compound; space group; system; theory; remark; volume [Å³ per atom]; measured
BiSnPd₂Au; P3m1; -; r2SCAN; -; 23.1; -
BaBi2S6; P-31m; -; MACE-MPA-0 (machine-learned potential); -; 31.1; -
MoNb₂As₆; C222; -; r2SCAN; -; 17.3; -
Pd; -; (111)-plane biaxial strain: +0.75%; PBEsol; -; 14.6; unstrained Pd (Fm-3m): volume 14.75 Å³/atom (diffraction)
SnPb4S2Te3; I4mm; +0.8% biaxial strain in the (001) plane; r2SCAN; -; 32.1; -
SiO₂; P2₁; -; PBEsol; -; 15.4; SiO2 (P3221): volume 13.03 Å³/atom (diffraction)
Co₇W; Fm3̄m; -; PBEsol; -; 10.9; -
InHfZr2N4; P2/m; -; PBEsol; -; 11.9; -
Mg₅Cd₂S₄Se₃; R3m; -; PET-MAD-S 1.6+D3(BJ) (machine-learned potential); -; 24.5; -
Ni₃CoFe₄; Fmm2; -; SevenNet-l3i5 (machine-learned potential); not the ground state; 10.9; -
Au2Ni2SnBi; Cmcm; -; r2SCAN; -; 18.4; -
Ni2In; Pnma; -; PBEsol; -; 13.3; Ni2In (P63/mmc): volume 13.56 Å³/atom (diffraction)
FeSO₄; C2/c; -; PBEsol; -; 14.3; FeSO4 (Pnma): volume 11.81 Å³/atom (293 K, diffraction)
Al₄Ga₂AuLa; P4/mmm; -; TM; -; 19.0; -
Pd₂LaIn; R3̄m; -; r2SCAN; -; 22.4; Pd2LaIn (P63/mmc): volume 21.84 Å³/atom (293 K, diffraction)
AgRh₅; Cmmm; -; LDA; -; 13.8; -
ordered Hf₂.₅Zr₀.₅S; C2; -; r2SCAN; -; 20.8; -
Sc₂Ca₃O₆; I4/mmm; -; r2SCAN; -; 13.7; -
CuAlS2; P-4m2; -; PET-OMat-S (machine-learned potential); -; 18.7; CuAlS2 (I-42d): volume 18.38 Å³/atom (diffraction)
Ga2Al8P4Sb5As; C2; -; HSE06; -; 24.8; -
ordered InGaS₀.₅Se₂.₅; Cm; -; rev-vdW-DF2; -; 24.3; -
GaSb; -; (001)-plane biaxial strain: -2.4%; PBEsol; -; 27.7; -
ZrTiGeSi3; C2; -; r2SCAN; -; 15.8; -
Mo₂V₇; C2/m; -; optB88-vdW; -; 13.9; -